First-principles data

Ba2Cu3NaS5 (#12) (based on the r2SCAN crystal structure) was studied in PBEsol with ACBN0's U's, where its calculated bandgap energy equals 0.95 eV.
Within PBE0, orthorhombic perovskite NaO3Os is found to have a calculated bandgap energy of 2.49 eV. Experiment gives NaO3Os (Pnma) a band gap of 0.1 eV (extrapolated to 0 K, by optical conductivity).
B2Mg3O6 (#58) was studied in PBE0, where its calculated bandgap energy equals 8.01 eV.
Within DFT (r2SCAN), 6H-perovskite Ba3MgO9Sb2 is found to have a calculated bandgap energy of 3.80 eV.
Cl4Zr (#13) was studied in B3LYP (remark: it relaxed far from the starting structure), where its calculated bandgap energy equals 5.41 eV.
B1 SmTe (4f electrons treated as valence, r2SCAN+U geometry) was studied in PBE0, where its calculated bandgap energy equals 1.51 eV. As measured, SmTe (Fm-3m) has a band gap of 0.63 eV (cubic, 4f-5d transition).
AlClO (#59) was studied in revPBE+D3, where its calculated bandgap energy equals 5.94 eV.
Within BEEF-vdW, sillenite-type Bi12O20Ti is found to have a calculated bandgap energy of 2.52 eV. As measured, it has an optical gap of 2.9 eV (sillenite, approximate absorption edge).